{"formula": "tetragonal K2LiMnP2", "sg": "#115", "xc": "PBE", "volume [Å^3/atom]": 23}
{"formula": "tetragonal Rb2NaHoF6", "sg": "#87", "xc": "HSE06", "remark": "4f levels left out", "calculated Eg^dir [eV]": 9.02}
{"formula": "trigonal LiTlO", "sg": "#156", "xc": "rev-vdW-DF2", "magnetization M [μB per atom]": 0.0}
{"formula": "NaTl2LuF6", "sg": "C2/m", "xc": "HSE06", "calculated band gap [eV]": 5.6}
{"formula": "NaLiBa2As2", "sg": "Ibam", "xc": "r2SCAN", "magnetization M [μB per atom]": 0.0}
{"formula": "Na4FeO4", "sg": "C2/c", "xc": "r²SCAN+U", "volume [Å^3/atom]": 14, "observed": "Na4FeO4 (P-1): volume 13.48 Å³/atom (diffraction)"}
{"formula": "monoclinic Tl2SnS3", "sg": "#12", "xc": "G0W0@r²SCAN (with r²SCAN's spin-orbit coupling added)", "calculated min. direct gap (G0W0, incl. SOC) [eV]": 1.86, "calculated difference between the direct and fundamental band gaps (G0W0+SOC) [eV]": 0.22}
{"formula": "Lu2HfO4S", "sg": "R-3m", "xc": "PBE", "theoretical density [g cm⁻³]": 9.35, "energy relative to competing phases [meV per atom]": 51, "cohesive energy [eV atom⁻¹]": 6.98}